Simulation summary

Within MS0, AuGa2InLa (Imm2) is found to have an average DOS within approximately ±0.2 eV of the Fermi level of 0.263 states/eV per atom.

NTiW (C2/m) was studied in HSE06, where its average DOS within approximately ±0.2 eV of the Fermi level equals 0.414 states/eV per atom.

Within r²SCAN+SOC, Ge4SiSn5 (Imm2) (at 2 GPa) is found to have an average DOS within approximately ±0.2 eV of the Fermi level of 0.044 states/eV per atom.

Within BEEF-vdW, TiTa2Sb (P42/mmc) (on the lattice of TiV2Sb) is found to have an average DOS within approximately ±0.2 eV of the Fermi level of 0.973 states/eV per atom.

B2In2P3Sb (R3m) was studied in BLYP, where its average DOS within approximately ±0.2 eV of the Fermi level equals 0.036 states/eV per atom.

Zr3V2Zn (P4/mmm) (on the lattice of Zr3Ti2Zn) was studied in LDA, where its average DOS within approximately ±0.2 eV of the Fermi level equals 1.417 states/eV per atom.

HfPdAuGa (F-43m) was studied in LDA, where its average DOS within approximately ±0.2 eV of the Fermi level equals 0.417 states/eV per atom and its average Fermi velocity equals 6.452 10⁵ m/s.

Within GW (G0W0 from PBE), B2 NiMn (Pm-3m) is found to have an average DOS within approximately ±0.2 eV of the Fermi level of 0.660 states/eV per atom and a spin polarization near E_F of -42.93 %.

Within PBEsol, Al5Co4Pt (P4/mmm) is found to have an average DOS within approximately ±0.2 eV of the Fermi level of 0.350 states/eV per atom, a Hill shear modulus of 110.2 GPa, an isotropic Young's modulus in the Voigt–Reuss–Hill (VRH) scheme of 278.5 GPa, a second-order elastic constant C11 of 351.0 GPa, a second-order elastic constant C12 of 94.25 GPa and a second-order elastic constant C13 of 151.3 GPa.

Within AM05, Al2As2InP (Immm) is found to have an average DOS within approximately ±0.2 eV of the Fermi level of 0.364 states/eV per atom.

CoNi (Pm-3m) was studied in HISS, where its average DOS within approximately ±0.2 eV of the Fermi level equals 0.607 states/eV per atom, its spin polarization near E_F equals -66.65 % and its maximum local spin moment equals 2.130 μB. In the lab, CoNi (Fm-3m) shows an ordered moment of 1.8 μB (for Co, neutron diffraction).

CSi3 (P6_3mc) was studied in r²SCAN, where its average DOS within approximately ±0.2 eV of the Fermi level equals 0.134 states/eV per atom.

Within rev-vdW-DF2, Pb2CaSbBr2Cl (P4/mmm) is found to have an average DOS within approximately ±0.2 eV of the Fermi level of 0.137 states/eV per atom, a Hill shear modulus of 13.43 GPa, an isotropic Young's modulus in the Voigt–Reuss–Hill (VRH) scheme of 35.25 GPa, a second-order elastic constant C11 of 73.75 GPa, a second-order elastic constant C12 of 12.86 GPa and a second-order elastic constant C13 of 9.91 GPa.

MnTaZr2 (Immm) was studied in r²SCAN+rVV10, where its average DOS within approximately ±0.2 eV of the Fermi level equals 0.882 states/eV per atom and its average Fermi velocity equals 3.593 10⁵ m/s.

Within PBEsol, CoMo (Pm-3m) (remark: not the ground state) is found to have an average DOS within approximately ±0.2 eV of the Fermi level of 1.744 states/eV per atom, a spin polarization near E_F of -31.47 % and a maximum local spin moment of 1.401 μB.

Within HSE12, hexagonal close-packed Ni (+1.5% shear strain between [1-100] and [11-20]) is found to have an average DOS within approximately ±0.2 eV of the Fermi level of 0.275 states/eV per atom, a spin polarization near E_F of -19.18 %, a maximum local spin moment of 1.004 μB, an E(ε) − E(0) of 0.475 meV/atom and a σ_shear of 0.627 GPa. Experimentally, unstrained Ni (Fm-3m) has an ordered moment of 0.6 μB (for Ni, reduced to saturation at 0 K).